First-principles data

At the r2SCAN level, Zr2PtPdGe2 in P-6m2 shows a resistivity times mean free path, ρλ (along c) of 4.762 10⁻¹⁶ Ω m².
According to PBEsol, CaPtAl in P-62m, #189 has an elastic constant C33 of 152.1 GPa, an elastic constant C44 of 48.76 GPa, a Poisson's ratio (Hill average) of 0.323, a longitudinal speed of sound in a polycrystal of 4.366 km/s, a transverse speed of sound in a polycrystal of 2.233 km/s and an elastic Debye temperature of 277.7 K.
According to optB88-vdW, CaMgSe2 in P4/mmm, #123 has an energy of formation of -1.8 eV per atom.
At the PBEsol level, HfPd5 in Cmmm, #65 (with the lattice vectors of VPd5) shows a density of states within about 0.2 eV of the Fermi level of 0.439 states/eV per atom.
At the PBEsol level, Mn3FeAl4 in P4/mmm, #123 (remark: doubtful) shows an elastic Debye temperature of 567.2 K.
According to GW (G0W0 from PBE), CsRbHCl in R3m, #160 has a calculated band gap of 5.5 eV.
At the r²SCAN+D3(BJ) level, InGaAlVAs4 in Pm shows a largest spin moment on one atom of 1.905 μB.
At the WC level, Rb2HfCl2I4 in C2/m (remark: doubtful: it includes the strain energy of another functional's geometry) shows an energy of formation of -1.6 eV per atom.
At the r²SCAN+D3(BJ)-ATM+SOC level, In3Ga3As4P2 in P3m1, #156 shows a calculated band gap of 0.3 eV.
At the HSE06 level, Ba3SiSe5 in I4/mcm, #140 shows a calculated smallest direct gap of 2.477 eV and a hole mass (harmonic mean over directions) of 0.532 m_e. Experimentally, Ba3SiSe5 (orthorhombic, Pnma) has a band gap of 2.58 eV.
According to PET-OMAD-S (machine-learned potential), CaPd2Ag4 in I4/mmm has a shear modulus (Hill average) of 33.39 GPa, a Young's modulus (Hill average) of 90.59 GPa, an elastic constant C11 of 138.0 GPa, an elastic constant C12 of 106.6 GPa, an elastic constant C13 of 69.41 GPa and an elastic constant C33 of 181.6 GPa.
According to HSE06, LiBa4CuC2O10 in I-42m, #121 has a volume of 14 Å³ per atom.
At the B1WC level, ScNaTe2 in R3m, #160 shows a calculated band gap of 1.7 eV. In the lab, ScNaTe2 (R-3m) shows a band gap of 1.2 eV (powder, optical absorption).
At the PBEsol level, Zn5NiO6 in C2/m (+3% shear strain between [100] and [010]) (remark: without LO-TO splitting) shows a top optical phonon of 500 cm⁻¹.
At the r²SCAN+D3(BJ) level, LuTiSbO6 in P312, #149 (with the lattice vectors of LuHfSbO6) (remark: without LO-TO splitting) shows a top optical phonon of 651 cm⁻¹.
At the r2SCAN level, In3GaAlP5 in Cm, #8 shows a mean distance from Ga to its 4 nearest neighbours of 2.387 Å and a mean distance from In to its 4 nearest neighbours of 2.545 Å.
According to SOGGA11, PbHgSe2 in P3m1, #156 has a hole mass (harmonic mean over directions) of 1.059 m_e, a shear modulus (Hill average) of 5.27 GPa, a Young's modulus (Hill average) of 14.72 GPa, an elastic constant C11 of 36.87 GPa and an elastic constant C12 of 20.12 GPa.
At the r²SCAN+rVV10 level, MgRuGa in Pmmm (+2.4% biaxial strain in the (100) plane, other dimensions held) shows a density of states within about 0.2 eV of the Fermi level of 0.644 states/eV per atom, a mean Fermi velocity of 4.321 10⁵ m/s, an energy relative to the unstrained cell of 12.84 meV/atom and a mean in-plane stress, positive in tension of 4.559 GPa.
According to r2SCAN, GaIn4P2As3 in Imm2 has a calculated band gap of 0.5 eV.
At the LDA level, LuH2Br in R-3m, #166 shows an energy of formation of -1.3 eV per atom.
According to PBEsol, Ba2CN2Br2 in C2/m, #12 (biaxial ε∥ = -0.5%, (001) plane) (remark: without LO-TO splitting) has a top optical phonon of 1988 cm⁻¹.
According to PBEsol, KInSe in Cmcm, #63 has a volume of 31 Å³ per atom.
According to PBEsol, Sr2HfS4 in I4/mmm has a calculated band gap of 0.4 eV.
According to PET-MAD-S 1.6 (machine-learned potential), AgLaZnIn2 in I-4m2, #119 has a volume of 23 Å³ per atom.